With LDA, we obtain for Ni$_{9}$GaAl$_{2}$ (P4/mmm, no. 123) (uniaxially strained by +1% along [100]) a unit-cell parameter c of 10.42 Å, a crystallographic density D$_{x}$ of 8.495 g/cm3, a mean NN distance of 2.455 Å, a minimum first-shell distance around Ga of 2.458 Å, a largest Ga–ligand distance in the first coordination shell of 2.476 Å and a strain averaged over the two transverse directions of -0.390 %.
With PET-OMat-S (machine-learned potential), we obtain for GeWO$_{5}$ (I4mm, no. 107) (remark: without LO-TO splitting) an ω$_{max}$(Γ) of 1015 cm-1.
With PBEsol, we obtain for PdNi4Si10 (Immm) a mean density of states in a window of roughly ±0.4 eV centred on E$_{F}$ of 0.301 states/eV per atom.
With HSE06+D3(BJ), we obtain for In$_{2}$GaAl$_{2}$P$_{5}$ (R3m, no. 160) a theoretical VBM–CBM gap of 1.94 eV.
Calculations on MgCd4ZnS6 (P3m1) (-2.4% biaxial strain in the (10-10) plane) with vdW-DF2 yield a harmonic average of the effective mass of holes over crystal directions of 0.489 m₀.
With PBEsol, we obtain for FeCo$_{7}$ (P4/mmm, no. 123) (uniaxially strained by -0.5% along [100]) a unit-cell parameter c of 6.986 Å, a crystallographic density D$_{x}$ of 9.268 g/cm3, a mean NN distance of 2.441 Å, a minimum first-shell distance around Fe of 2.451 Å, a largest Fe–ligand distance in the first coordination shell of 2.483 Å and a strain averaged over the two transverse directions of 0.195 %.
When SiO2 (alpha, P3121) is measured, the formation enthalpy is -910.94 kJ/mol (298 K). With r2SCAN+D3(BJ), we obtain for silica (I$\bar{4}$, no. 82) (remark: doubtful: it includes the strain energy of another functional's geometry) an E$_{form}$ of -3.05 eV per atom.
Experiment gives Cd2As2O7 (C2/m) a = 6.945, b = 9.037, c = 4.853 Å (X-ray diffraction, on the paper's own axes). Calculations on thortveitite-type cadmium pyroarsenate (C2/m, no. 12) (+0.75% (001) biaxial strain) with PBE yield a unit-cell parameter a of 7.171 Å, a b-axis lattice constant of 9.316 Å, a unit-cell parameter c of 4.916 Å, a crystallographic density D$_{x}$ of 5.038 g/cm3, a mean NN distance of 1.817 Å and a minimum first-shell distance around O of 1.706 Å.
Calculations on MgZn$_{3}$O$_{4}$ (Amm2, no. 38) (uniaxially strained by -3% along [010]) with PBE yield a largest Zn–ligand distance in the first coordination shell of 2.047 Å and a strain averaged over the two transverse directions of 0.873 %.
Calculations on BaHf$_{3}$O$_{6}$ (P4/mmm, no. 123) with MACE-MPA-0 (machine-learned potential) yield a lowest Γ-point phonon frequency excluding acoustic modes (imaginary reported as negative) of -229.8 cm-1.
Calculations on RuRhAl$_{2}$ (P4/mmm, no. 123) (uniaxially strained by +1% along [110]) with PW91 yield a mean density of states in a window of roughly ±0.2 eV centred on E$_{F}$ of 0.441 states/eV per atom and a ⟨v$_{F}$⟩ of 5.089 10⁵ m/s.
Calculations on A15 Ti$_{3}$Ir (Pm$\bar{3}$n, no. 223) (uniaxially strained by -2.4% along [111]) with r2SCAN yield a mean density of states in a window of roughly ±0.2 eV centred on E$_{F}$ of 1.139 states/eV per atom, an energy difference ΔE with respect to the unstrained lattice of -1.490 meV per atom and a stress along the uniaxial loading direction (positive for tension) of -0.576 GPa.